{"formula": "CsCl-type TlI", "sg": "Pm-3m", "experiment": "TlI (Cmcm): band gap 2.79 eV", "xc": "an optimally tuned hybrid with spin-orbit coupling", "calculated energy band gap [eV]": 1.66}
{"formula": "CuKS₄Sc₂", "sg": "No. 63", "xc": "HSE06 hybrid DFT", "calculated energy band gap [eV]": 1.67}
{"formula": "cotunnite-type lead dibromide", "sg": "No. 62", "experiment": "optical gap 3.97 eV (8 K, polarized reflectance)", "xc": "HSEsol", "calculated energy band gap [eV]": 3.94}
{"formula": "ZrTi5Al3", "sg": "P-6m2", "xc": "DFT (PBEsol)", "calculated energy band gap [eV]": 0.00}